Task: estimate the GGA-PBE result for cubic perovskite LaAlO$_{3}$ (uniaxially strained by +1% along [110]).
Answer: average electron effective mass 0.59 mₑ

Q: What does GGA-PBE give for strontium lead niobium sulfide (Sr$_{3}$Pb$_{3}$Nb$_{4}$S$_{16}$) (C2/m, #12)?
A: The average electron effective mass is 0.92 mₑ.

Task: estimate the PW91 result for yttrium aluminum nitride (YAlN$_{2}$) (P4/mmm, #123).
Answer: average electron effective mass 0.10 mₑ

Q: What does rSCAN give for ordered Ba$_{0.5}$Sr$_{0.5}$TiO$_{3}$ (P4/mmm, #123)?
A: The average electron effective mass is 0.61 mₑ.

Task: estimate the GGA-PBE result for Sr4SSe3 (R-3m) (+1% uniaxial strain along [11-20], other dimensions held) (remark: doubtful: the result may have an error that comes from the set-up or the analysis).
Answer: average electron effective mass 0.41 mₑ

Q: What does rSCAN give for copper tantalum selenide (Cu$_{3}$TaSe$_{4}$) (P$\bar{4}$3m, #215) (using the Cu$_{3}$TaS$_{4}$ cell parameters)?
A: The average electron effective mass is 1.00 mₑ.

Task: estimate the r²SCAN+SOC result for BaSrHfSnO6 (Pmmm) (+1.6% uniaxial strain along [010]).
Answer: average electron effective mass 0.36 mₑ

Task: estimate the revPBE result for In$_{2}$GeSiO$_{7}$ (C2/m, #12) (C2/m configuration, 100% heteroatomic pairs).
Answer: average electron effective mass 0.27 mₑ

Task: estimate the rev-vdW-DF2 result for PbGe3Se4 (Pm) (remark: doubtful).
Answer: average electron effective mass 0.23 mₑ

Q: What does PBE+D4 give for Cd3ZnTe2Se2 (Pm) (-0.75% biaxial strain in the (001) plane)?
A: The average electron effective mass is 0.06 mₑ.

Task: estimate the WC result for LiGaC (F-43m).
Answer: average electron effective mass 0.30 mₑ

Q: What does r²SCAN give for rutile GeO$_{2}$ (pressure: 6 GPa)?
A: The average electron effective mass is 0.27 mₑ.

Q: What does r²SCAN give for Sr$_{2}$Hf$_{2}$O$_{5}$Te (I422, #97)?
A: The average electron effective mass is 0.64 mₑ.

Q: What does rVV10 give for BN (P6$_{3}$/mmc, #194)?
A: The average electron effective mass is 0.56 mₑ.

Task: estimate the GGA-PBEsol result for strontium titanium oxide (SrTiO$_{3}$) (Pm$\bar{3}$m, #221) (using the SrHfO$_{3}$ cell parameters).
Answer: average electron effective mass 0.62 mₑ
Measurements on SrTiO3 (Pm-3m) find an electron mass of 1.5 mₑ (a cyclotron mass, at a low temperature, by quantum oscillations, on electron-doped single crystals).

Task: estimate the PW91 result for B7P3Sb4 (R3m).
Answer: average electron effective mass 0.38 mₑ